At the PET-OMat-S (machine-learned potential) level, Ir3Ni (No. 123) shows a mean atomic volume of 13.6 Å^3/atom.
At the r2SCAN meta-GGA level, α-cristobalite O2Si shows a mean atomic volume of 14.4 Å^3/atom. Experimentally, it has a volume of 14.36 Å³/atom (301 K, diffraction).
According to r2SCAN meta-GGA, TiNb3CN3 (P3m1) has a mean atomic volume of 10.7 Å^3/atom.
According to DFT (PBEsol), Co4GeMn3 (No. 123) (remark: doubtful: it relaxed to a cell whose proportions differ from the given one's by over 8%) has a mean atomic volume of 11.2 Å^3/atom.
According to r²SCAN+rVV10, S2Se4TiZr2 (No. 164) has a mean atomic volume of 23.5 Å^3/atom.
At the DFT (PBEsol) level, Co2NiCu (P21/m) (+1.5% uniaxial strain along [100]) shows a mean atomic volume of 10.7 Å^3/atom.
At the r²SCAN+rVV10+SOC level, GeH3F2NOS (P-1) (at 0.5 GPa) shows a mean atomic volume of 12.7 Å^3/atom.
According to r2SCAN meta-GGA, HfTiAsB (P63mc) has a mean atomic volume of 15.5 Å^3/atom.
According to SevenNet-0 (machine-learned potential), Al2CrCu3 (No. 65) has a mean atomic volume of 13.2 Å^3/atom.
According to DFT-LDA, NiO8Re2 (No. 147) (ferromagnetic alignment) has a mean atomic volume of 14.0 Å^3/atom.
According to rev-vdW-DF2, PtS8Sn2V (No. 164) (↑↓↑↓ spin stacking of (10-10) planes) has a mean atomic volume of 20.6 Å^3/atom.
At the DFT (PBEsol) level, Ga2Ru (No. 70) shows a mean atomic volume of 13.9 Å^3/atom.
According to HSE06 hybrid DFT, AlCa4Ni4 (No. 12) has a mean atomic volume of 20.6 Å^3/atom.
At the PET-MAD-S 1.6 (machine-learned potential) level, Br5ClCs2Ti (No. 107) shows a mean atomic volume of 34.2 Å^3/atom.
At the DFT (PBEsol) level, HgMg2S4Zn (No. 8) (ε_biax = -1.5% in the (010) plane) shows a mean atomic volume of 22.0 Å^3/atom.
According to r2SCAN meta-GGA, Si3TaTiV (No. 44) has a mean atomic volume of 16.0 Å^3/atom.
At the r2SCAN meta-GGA level, monoclinic Nb12O29 (ε_biax = -1.6% in the (100) plane) shows a mean atomic volume of 13.8 Å^3/atom. Measurements on unstrained Nb12O29 (C2/m) find a volume of 13.96 Å³/atom (diffraction).
According to r2SCAN meta-GGA, MgMnF6 (Fm-3m) (spins parallel) has a mean atomic volume of 13.4 Å^3/atom.
According to DFT (PBEsol), La2OsRhSi4 (No. 38) (+1% [100] uniaxial strain) has a mean atomic volume of 18.7 Å^3/atom.
According to r2SCAN meta-GGA, Au2FeN2Ni5 (No. 139) has a mean atomic volume of 11.2 Å^3/atom.
According to PET-MAD-S 1.6 (machine-learned potential), Nb3Ni4Ru5 (No. 47) (ε_biax = -1% in the (100) plane) has a mean atomic volume of 13.3 Å^3/atom.
At the DFT (PBEsol) level, SrTaNO2 (Ima2) (-1.5% biaxial strain in the (001) plane) shows a mean atomic volume of 12.7 Å^3/atom.
According to r2SCAN meta-GGA, orthorhombic PdSi has a mean atomic volume of 14.8 Å^3/atom. Experiment gives PdSi (Pnma) a volume of 14.51 Å³/atom (diffraction).
At the HSE06+D3 level, I3OP (No. 31) (+1% [001] uniaxial strain) shows a mean atomic volume of 41.2 Å^3/atom.
At the vdW-DF level, F5Nb (No. 85) (pressure: 6 GPa) shows a mean atomic volume of 12.4 Å^3/atom. Experimentally, F5Nb (C2/m) at ambient pressure has a volume of 14.72 Å³/atom (diffraction).
At the r²SCAN+D3(BJ) level, C28H16N2 (No. 15) shows a mean atomic volume of 9.9 Å^3/atom. In experiments on C28H16N2 (C2/c), the volume is 10.38 Å³/atom (190 K, diffraction).
At the DFT (PBEsol) level, ordered InAs0.5Sb0.5 (No. 1) shows a mean atomic volume of 31.1 Å^3/atom.
According to r²SCAN+D4, S (No. 139) has a mean atomic volume of 22.3 Å^3/atom. In the lab, S (Fddd) shows a volume of 25.32 Å³/atom (diffraction).
At the DFT-LDA level, BaFLuTe2 (No. 123) shows a mean atomic volume of 28.6 Å^3/atom.
At the DFT (PBEsol) level, C4Hf2ScV (No. 10) (ε_biax = -3% in the (010) plane) shows a mean atomic volume of 10.8 Å^3/atom.
At the HSE06+D3 level, C12H10Br2CdN2O4 (No. 2) shows a mean atomic volume of 11.8 Å^3/atom.
At the r2SCAN meta-GGA level, As2Sc2Se3Te3 (No. 6) (pressure: 4 GPa) shows a mean atomic volume of 24.4 Å^3/atom.